DFT results

Q: What does DFT (r2SCAN) give for MnZnSi2As4 (I-4)?
A: The magnetization M is 0.00 μ_B/atom.

Q: What does DFT (r2SCAN) give for Pb$_{2}$CdTeO$_{6}$ (No. 14)?
A: The r2SCAN high-frequency relative permittivity is 5.34.

Task: estimate the r2SCAN+U result for KFePdF$_{6}$ (No. 51).
Answer: calculated electronic band gap 1.48 eV

Task: estimate the a test of r2SCAN+U's magnetic order (no splitting calculated) result for Nd2CoMnO6 (P21/m).
Answer: average altermagnetic splitting ⟨ΔE⟩ from HSE06 0.000 eV

Q: What does r2SCAN+U give for NaNiBO$_{3}$ (No. 198)?
A: The α$_{V}$/3 (r2SCAN+U, full QHA, 300 K) is 20.9 ppm/°C and the proportion of the positive part of the thermal expansion coefficient α at 300 K cancelled by phonons with Grüneisen parameter γ < 0, from r2SCAN with a Hubbard U correction is 0.0 %.

Q: What does DFT (r2SCAN) give for CaPdPb (Pnma)?
A: The modulus of rigidity (G) is 20 GPa and the Young modulus is 53 GPa.

Task: estimate the r2SCAN+U result for MnPdF$_{6}$ (No. 148).
Answer: V/N 13.2 A^3/atom

Task: estimate the DFT (r2SCAN) result for CuSi$_{2}$BN$_{4}$ (No. 121).
Answer: enthalpy of formation -0.86 eV per atom

Q: What does r2SCAN+U give for Ti$_{2}$I$_{3}$Cl$_{3}$ (No. 8)?
A: The V/N is 33.6 A^3/atom.

Q: What does HSE06+D3 give for Cu$_{2}$Hg$_{2}$Se$_{2}$IBr (No. 51)?
A: The enthalpy of formation is -0.31 eV per atom.

Task: estimate the optB86b-vdW result for Bi$_{4}$GeTe$_{7}$ (No. 164).
Answer: ρ$_{calc}$ 7.49 g/cc and energy relative to competing phases 2 meV atom⁻¹
In experiments on it, the density is 7.61 g/cm³ (hexagonal).

Task: estimate the r2SCAN+U result for LiMnPd$_{3}$O$_{5}$ (No. 22) (remark: the magnetic order is undecided).
Answer: magnetization M 0.00 μ_B/atom

Q: What does r2SCAN+U give for Li$_{4}$Fe$_{4}$MoO$_{10}$ (No. 12)?
A: The magnetization M is 0.95 μ_B/atom.

Task: estimate the DFT (r2SCAN) result for Cu2O2(SO4) (C2/c).
Answer: ρ$_{calc}$ 3.61 g/cc, cohesive energy per atom 3.85 eV per atom and density of states at the Fermi level 0.074 per eV per atom

Task: estimate the DFT (r2SCAN) result for triclinic F1 O4 Rb1 S1 (P-1).
Answer: enthalpy of formation -1.42 eV per atom

Task: estimate the r2SCANh result for Cs$_{2}$PbPdCl$_{6}$ (No. 225).
Answer: max. atomic moment 1.16 μB and saturation magnetization 0.00 T

Task: estimate the hybrid DFT (HSE06) result for Tl$_{2}$SnTeO$_{6}$ (No. 163).
Answer: calculated E$_{g}$^dir 3.50 eV

Q: What does hybrid DFT (HSE06) give for WOCl$_{4}$ (No. 79)?
A: The calculated electronic band gap is 2.90 eV.

Q: What does DFT (r2SCAN) give for Ca$_{2}$PbIrO$_{6}$ (No. 14)?
A: The magnetization M is 0.00 μ_B/atom.

Q: What does r2SCAN+U give for SrMnOF4 (P21)?
A: The ρ$_{calc}$ is 4.31 g/cc and the energy relative to competing phases is 34 meV atom⁻¹.

Q: What does hybrid DFT (HSE06) give for Li$_{3}$BiS$_{4}$ (No. 121)?
A: The magnetization M is 0.00 μ_B/atom.

Task: estimate the r2SCANh result for HgSO4 (I41/amd).
Answer: magnetization M 0.00 μ_B/atom

Task: estimate the DFT-PBE result for Cu3VSe4 (P-43m).
Answer: ρ$_{calc}$ 5.42 g/cc, cohesive energy per atom 3.62 eV per atom and density of states at the Fermi level 0.30 per eV per atom

Task: estimate the hybrid DFT (HSE06) result for GeO$_{2}$ (No. 74).
Answer: calculated E$_{g}$^dir 4.75 eV and ρ$_{calc}$ 3.91 g/cc
In the lab, GeO2 (rutile, P42/mnm) shows a band gap of 4.68 eV (10 K, optical absorption). In the lab, GeO2 (tetragonal, P42/mnm) shows a density of 6.3 g/cm³.